Computed values

Calculations on ZnCdSe2 (No. 156) with HSE06@PBE yield a calculated smallest direct gap of 1.638 eV. In experiments on ZnCdSe2 (alloy, F-43m), the band gap is 2.1 eV (experimental value quoted from Adachi's 2009 compilation).

With PBEsol, we obtain for Pd3Ag2Cu7 (P-4m2) a density of 10.36 g/cm³, a mean distance to the nearest neighbour of 2.597 Å, a lattice constant a of 3.708 Å, a lattice constant c of 11.42 Å and a mean distance from the Pd site to its 12 nearest neighbours of 2.646 Å.